Calculated properties

DFT-PBEsol gives ZrTiH2 in Pmmm a longest distance from Zr to its first shell of neighbours of 2.013 Å. PW91 predicts that Ge2CO6 in C222 (lattice fixed to that of Si2CO6) has a calculated band gap of 4.2 eV. PET-OMAD-S (machine-learned potential) predicts that WMo3N2 in P-4m2 (P-4m2 site ordering, fraction of unlike pairs = 50%) has a volume of 12 Å³ per atom. MACE-MPA-0 (machine-learned potential) predicts that cubic perovskite BaMoO3 in Pm-3m (+3% biaxial strain in (110), no Poisson relaxation) has a lowest optical phonon at the zone centre (negative if imaginary) of 73.85 cm⁻¹. DFT-PBE predicts that NaLaZr2O6 in Pmma (remark: doubtful) has a hole mass (harmonic mean over directions) of 1.161 m_e. PET-OMat-S (machine-learned potential) gives FePtPdNi in Pmmm a formation energy of -0.1 eV per atom. DFT-PBEsol gives MoAl in Cmmm ([100] axis strained by +4.5%, remaining dimensions unchanged) (remark: without LO-TO splitting) a highest zone-center phonon frequency of 333 cm⁻¹. SevenNet-l3i5 (machine-learned potential) predicts that Ir2PtRuSi4 in Pm (remark: without LO-TO splitting) has a highest zone-center phonon frequency of 421 cm⁻¹. rev-vdW-DF2 gives NiBrI in R3m (-2% biaxial strain in the (0001) plane) a net magnetic moment of 0.0 μB per atom. DFT-PBE gives Hg3SeTe2 in P3m1 (remark: doubtful: the k-mesh, or the interpolation on it, may be too coarse) a transverse speed of sound in a polycrystal of 1.289 km/s and an elastic Debye temperature of 132.2 K. WC predicts that an atomically thin sheet of MoS2 (ε_biax = +2.4% in plane) has an ionization potential of 5.8 eV. DFT (LDA) gives Mg5S3Se2 in R3m a formation energy of -1.3 eV per atom. MS2 gives HfTaC2 in R-3m (remark: doubtful: it includes the strain energy of another functional's geometry) a formation energy of -0.8 eV per atom. DFT-PBEsol gives Cd2InSbO2 in I4/mmm a lattice constant a of 4.340 Å, a lattice constant c of 11.74 Å, a density of 7.411 g/cm³, a mean distance to the nearest neighbour of 2.380 Å, a shortest distance from Cd to its first shell of neighbours of 2.287 Å and a longest distance from Cd to its first shell of neighbours of 2.287 Å. DFT-PBE gives Hf3Nb4 in Fmm2 (uniaxial strain ∥ [010]: -1%) a longest distance from Nb to its first shell of neighbours of 3.458 Å and a mean transverse strain of 0.360 %. DFT-PBEsol gives ZnGaPS in R3m ((0001)-plane biaxial strain: -1%) a lattice constant a of 3.780 Å, a lattice constant c of 18.84 Å, a density of 4.233 g/cm³, a mean distance to the nearest neighbour of 2.323 Å, a shortest distance from S to its first shell of neighbours of 2.338 Å and a longest distance from S to its first shell of neighbours of 2.342 Å. DFT (LDA) gives BiOF in R-3m (-3.6% biaxial strain in (0001), no Poisson relaxation) a calculated band gap of 2.7 eV. When unstrained BiOF (P4/nmm) is measured, the band gap is 3.93 eV (powder, diffuse reflectance). GFN1-xTB (tight binding) predicts that SnSi3Ge4 in P-43m has a volume of 24 Å³ per atom. rVV10 gives NbN in Fm-3m a density of states within about 0.2 eV of the Fermi level of 0.511 states/eV per atom and a mean Fermi velocity of 7.702 10⁵ m/s. r²SCAN+D3(BJ) predicts that WS2 in P63/mmc (+2% uniaxial strain along [11-20]) has a calculated smallest direct gap of 1.791 eV. Experiment gives unstrained WS2 (P63/mmc) a smallest direct gap of 2.0 eV (300 K, A exciton transition energy, exciton binding not added). PET-OMAD-S (machine-learned potential) predicts that In2B2PSb3 in P3m1 has a shear modulus (Hill average) of 29.21 GPa, a Young's modulus (Hill average) of 76.26 GPa, an elastic constant C11 of 93.59 GPa, an elastic constant C12 of 37.30 GPa, an elastic constant C13 of 48.90 GPa and an elastic constant C33 of 149.3 GPa. MACE-MPA-0 (machine-learned potential) predicts that In6Sb5N in P31m has a lowest optical phonon at the zone centre (negative if imaginary) of 41.83 cm⁻¹. DFT-PBEsol gives Ba2SrIrO6 in Fm-3m a largest spin moment on one atom of 1.380 μB. DFT-PBEsol predicts that Pt6GeSi2 in P31m ((0001)-plane biaxial strain: +0.75%) (remark: doubtful: the cell's symmetry or starting geometry may have kept it from a lower structure) has a volume of 15 Å³ per atom. AM05+U predicts that WMoO6 in P4/mmm (under 4 GPa) has a volume of 13 Å³ per atom. rev-vdW-DF2 gives SnGe3S4 in Pm a hole mass (harmonic mean over directions) of 0.445 m_e. vdW-DF-C09 predicts that TaSe2 in P63/mmc has a lowest optical phonon at the zone centre (negative if imaginary) of 18.61 cm⁻¹. DFT-PBEsol gives Nb2O5 in Pmmn ((010)-plane biaxial strain: -3%) a volume of 13 Å³ per atom. In the lab, unstrained Nb2O5 (C2/c) shows a volume of 11.91 Å³/atom (diffraction). PBE+D3(BJ) predicts that trigonal Te (uniaxial strain ∥ [0001]: +1.2%) has a volume of 32 Å³ per atom. Experimentally, unstrained Te (P3121) has a volume of 33.94 Å³/atom (diffraction). rigid-ion Morse (force field) gives infinite-layer CaCoO2 in P4/mmm (uniaxial strain ∥ [100]: +0.8%) a volume of 12 Å³ per atom. DFT-PBEsol predicts that Hf2Zr2SnS10 in R-3m has a density of states within about 0.4 eV of the Fermi level of 0.281 states/eV per atom. DFT-PBE gives Cu2CdPbTe4 in I-42m a calculated band gap of 0.0 eV.